GGA-PBEsol predicts that a neutral Si vacancy in TiSiO4 (Cmmm) (24-atom cell) has a mean radial displacement of the defect's first coordination shell (positive outward) of 0.229 Å and a maximum atomic displacement in the host lattice of 0.460 Å.
GGA-PBE predicts that the m-HfO<sub>2</sub>(001) surface (5.2 Å film) has an IP of 7.08 eV.
DFT-LDA predicts that the ordered Ge<sub>0.5</sub>Si<sub>0.5</sub>O<sub>2</sub>(100) surface (#31) (8.3 Å film) has an IP of 7.20 eV.
In experiments on TaSi2 (P6422), a = 4.749, c = 6.609 Å (hexagonal, reaction layer in SiC/Ta/SiC diffusion-bonded joint, X-ray diffraction) and the density is 9.06 g/cm³. GGA-PBE predicts that hexagonal TaSi<sub>2</sub> has a unit cell dimension a of 4.811 Å, a c-axis lattice parameter of 6.602 Å, a crystal density of 8.925 g/cc, a mean nearest-neighbour (NN) spacing of 2.586 Å and a minimum nearest-neighbour distance of 2.569 Å.
Measurements on CsPbBr3 (Pnma) find an ionisation energy of 5.8 eV (film). PBEsol+D3(BJ) gives the orthorhombic CsPbBr<sub>3</sub>(010) surface (#62) (9.1 Å film) an IP of 5.90 eV.
GGA-PBEsol gives the neutral point defect F<sub>i</sub> in ordered In<sub>0.5</sub>Ga<sub>1.5</sub>O<sub>3</sub> (#146) (40-atom cell) a maximum atomic displacement in the host lattice of 0.232 Å.
GGA-PBEsol predicts that the (010) surface of Ga3As2Sb (Imm2) (12.4 Å film) has a surface energy σ of 0.69 J m⁻².
PBE+D3(BJ) predicts that a sheet of Sn3S4Se2 (C2/m) (2 layers) has an IP of 6.10 eV.
GGA-PBE gives AlBN<sub>2</sub> (#156) a mean atomic volume of 8.3 Å³ per atom.
GGA-PBEsol gives the neutral point defect P<sub>Al</sub> in InGaAlP<sub>3</sub> (#156) (24-atom cell, from the pure elements) (remark: doubtful) a ΔE<sub>f</sub> of 2.65 eV.
PBE+D3 gives the ZnAl(11-20) surface (#166) (5.7 Å film) (remark: doubtful: it includes the strain energy of another functional's geometry) a surface energy σ of 1.16 J m⁻².
GGA-PBE predicts that the neutral point defect v<sub>Ni</sub> (site 1 of 3) in V<sub>13</sub>Ni<sub>3</sub> (#123) (32-atom cell) has an electronic density of states near the Fermi level (within about 0.4 eV) of 1.192 states/eV per atom.
GGA-PBEsol predicts that Sn<sub>3</sub>SiGe<sub>2</sub>C<sub>6</sub> (#8) (remark: doubtful: it includes the strain energy of another functional's geometry) has an energy of mixing ΔE<sub>mix</sub> (reference states: SnSiC<sub>2</sub> and SnGeC<sub>2</sub>, both in space group R3m) of -3.103 meV per atom.
r²SCAN gives the point defect Mn<sub>Cu</sub> in 3R-CuAlO<sub>2</sub> (1 in 7) a ΔE<sub>sub</sub> of -0.23 eV.
GGA-PBEsol gives HfZrTiGeO<sub>8</sub> (#3) (remark: doubtful) a conduction-band effective mass of 1.13 m_e.
optB88-vdW predicts that the orthorhombic PtSi(010) surface (#62) (3.6 Å film) (remark: doubtful: it includes the strain energy of another functional's geometry) has a surface energy σ of 1.17 J m⁻².